V2Ir3Sn (P4/mmm)
functional: MACE-MPA-0 (machine-learned potential)
remark: doubtful: the cell is unstable against strain in DFT
elastic tensor component C11: 375.9 GPa
elastic tensor component C12: 133.9 GPa
elastic tensor component C13: 133.7 GPa
elastic tensor component C33: 280.4 GPa
elastic tensor component C44: -5.67 GPa

BeCu2SiTe4 (I-4)
functional: PET-OMat-S (machine-learned potential)
min. optical phonon freq. at Γ (imag. as negative): 56.68 cm⁻¹
average lattice thermal conductivity at 300 K: 8.700 W/(m K)
phonon thermal conductivity perpendicular to the c-axis at 300 K: 8.601 W/(m K)
lattice thermal conductivity in the c direction at 300 K: 8.899 W/(m K)
isotropic average of the lattice thermal conductivity tensor at 300 K in the absence of isotopic disorder: 8.941 W/(m K)

ordered Sn0.125Ge0.125Si0.75 (Pm), +2.25% shear strain between [100] and [001]
functional: LDA
total energy per atom referenced to zero strain: 1.484 meV per atom
shear stress τ: 0.998 GPa

YGe3 (Cmcm), -2% uniaxial strain along [010]
functional: r2SCAN
min. optical phonon freq. at Γ (imag. as negative): 53.17 cm⁻¹

ordered Hf0.5Zr0.5S1.5Se0.5 (Pm), -2% uniaxial strain along [001]
functional: DSH
calculated Eg (direct): 1.838 eV

RbGaAsH (P3m1), on the lattice of RbAlAsH
functional: PBEsol
calculated Eg (direct): 0.879 eV

Hf5SnSe12 (F222)
functional: r2SCAN
transverse acoustic velocity vT in polycrystalline form: 1.889 km s⁻¹
θD from the mean sound velocity: 210.3 K

Li2BeSiTe4 (I-4)
functional: PET-OMat-S (machine-learned potential)
formation energy: -0.52 eV atom⁻¹

TaMoAs2 (Imm2)
functional: r2SCAN
remark: without LO-TO splitting
highest optical phonon frequency at Γ: 280 cm⁻¹

KAg3ZrSe4 (P-43m), -0.8% uniaxial strain along [110]
functional: LDA
volume per atom: 27.9 Å3/atom

wurtzite BP, -1.2% uniaxial strain along [0001]
functional: LDA
calculated Eg (direct): 2.651 eV
experiment: BP (F-43m): smallest direct gap 4.25 eV (film, photo- and electroreflectance)

Ta2AlC MAX phase (P63/mmc), -1.2% biaxial strain in the (10-10) plane
functional: HSE06
volume per atom: 14.0 Å3/atom